{"compound": "tetragonal FeCoNi", "space_group": "I4mm, no. 107", "system": "-1% equibiaxial strain in (100)", "method": "SevenNet-0 (machine-learned potential)", "strain energy [meV/atom]": 0.977, "average in-plane stress (σxx + σyy)/2 (tensile > 0) [GPa]": -1.510}
{"compound": "NaLiMg2F6", "space_group": "Amm2", "method": "PET-OMat-S+D3(BJ) (machine-learned potential)", "cell volume per atom [Å3/atom]": 10.6}
{"compound": "monoclinic SnGe2Si3N8", "space_group": "Pm, no. 6", "system": "+3.6% equibiaxial strain in (001)", "method": "PBE0@PBE", "theoretical smallest direct gap [eV]": 4.390}
{"compound": "AgAl3", "space_group": "C2/m", "system": "+1.6% biaxial strain in the (001) plane", "method": "SevenNet-l3i5 (machine-learned potential)", "strain energy [meV/atom]": 1.353, "average in-plane stress (σxx + σyy)/2 (tensile > 0) [GPa]": 0.793}
{"compound": "tetragonal InNaO", "space_group": "P4/mmm, no. 123", "method": "PBEsol", "density [g/cm³]": 5.129, "average nearest-neighbor distance [angstrom]": 2.271, "unit cell dimension a [angstrom]": 3.347, "c [angstrom]": 4.445, "mean bond length between the Na site and its 2 nearest neighbours [angstrom]": 2.367}
{"compound": "WMoO6", "system": "sheet, +1.5% biaxial strain in its plane", "method": "PBEsol", "remark": "doubtful", "ionization potential (IP) [eV]": 8.27}
{"compound": "LiTlCl3", "space_group": "Fm-3m", "method": "rSCAN", "orientationally averaged effective hole mass (harmonic average) [m0]": 0.598}
{"compound": "B2 RuAl", "space_group": "Pm-3m", "method": "PBE", "cell volume per atom [Å3/atom]": 13.6, "expt.": "volume 13.39 Å³/atom (diffraction)"}
{"compound": "monoclinic PbSiCSn", "space_group": "Cm, no. 8", "system": "under 0.5 GPa pressure", "method": "AM05", "DOS near EF (about ±0.4 eV) [states/eV per atom]": 0.326}
{"compound": "tetragonal MgAl", "space_group": "P4/mmm, no. 123", "method": "MACE-MPA-0 (machine-learned potential)", "ΔE relative to the R-3m configuration [meV/atom]": -27.16}
{"compound": "trigonal PtSeTe", "space_group": "P3m1, no. 156", "method": "LDA (VWN)", "DOS near EF (about ±0.2 eV) [states/eV per atom]": 0.346, "average Fermi velocity [10⁵ m/s]": 5.239}
{"compound": "GeSi2N4", "space_group": "Pm", "system": "+1.6% uniaxial strain along [001]", "method": "PBEsol", "unit cell dimension a [angstrom]": 7.744, "cell length b [angstrom]": 2.961, "c [angstrom]": 7.890, "density [g/cm³]": 3.932, "average nearest-neighbor distance [angstrom]": 1.758, "shortest Ge–neighbor distance in the first coordination shell [angstrom]": 1.793}
{"compound": "Sb2S3", "system": "sheet, +2% biaxial strain in its plane", "method": "r2SCAN+D4", "theoretical smallest direct gap [eV]": 1.580}
{"compound": "cubic SrB6", "space_group": "Pm-3m, no. 221", "method": "PBEsol", "cell volume per atom [Å3/atom]": 10.4}
{"compound": "CdZnCl4", "system": "nanosheet, +1.2% equibiaxial in-plane strain", "method": "LDA", "theoretical bandgap energy [eV]": 3.99}
{"compound": "tetragonal TmMn2B2C", "space_group": "I4/mmm, no. 139", "method": "SevenNet-l3i5 (machine-learned potential)", "remark": "doubtful: it relaxed to a cell whose proportions differ from the given one's by over 8%", "modulus of rigidity (Hill average) [GPa]": 45.35, "Hill-averaged Young's modulus [GPa]": 125.1, "elastic stiffness constant C11 [GPa]": 209.5, "elastic stiffness constant C12 [GPa]": 168.7, "elastic stiffness constant C13 [GPa]": 103.2, "elastic stiffness constant C33 [GPa]": 416.4}
{"compound": "tetragonal GaSbAs2", "space_group": "P-4m2, no. 115", "method": "PBEsol", "cell volume per atom [Å3/atom]": 27.4}
{"compound": "ZrPdNi2Si4", "space_group": "Pm", "method": "PET-OMat-S (machine-learned potential)", "cell volume per atom [Å3/atom]": 14.4}
{"compound": "CuGaSSe", "space_group": "P3m1", "system": "+1% biaxial strain in the (11-20) plane, other dimensions held", "method": "PBE", "DOS near EF (about ±0.2 eV) [states/eV per atom]": 0.274, "average Fermi velocity [10⁵ m/s]": 2.380, "strain energy [meV/atom]": 1.825, "average in-plane stress (σxx + σyy)/2 (tensile > 0) [GPa]": 1.386}
{"compound": "ThFe2", "space_group": "Fd-3m", "system": "spins ferromagnetic", "method": "r2SCAN", "magnetization M [μ_B/atom]": 1.16}
{"compound": "InGaSeTe", "space_group": "P-6m2", "method": "PBE+D3(BJ)", "lowest optical-branch frequency at the BZ center (negative for an imaginary mode) [cm^-1]": 18.76}
{"compound": "trigonal Zr3TaAl2C2", "space_group": "P3m1, no. 156", "system": "+1.5% strain applied along the [0001] axis", "method": "PBE", "cell volume per atom [Å3/atom]": 16.7}
{"compound": "LaTaO4", "space_group": "Cmc21", "system": "-3.6% biaxial strain in the (001) plane, other dimensions held", "method": "WC", "theoretical bandgap energy [eV]": 3.51}
{"compound": "trigonal ZrSi7C8", "space_group": "P3m1, no. 156", "method": "LDA", "electron effective mass [m0]": 0.96}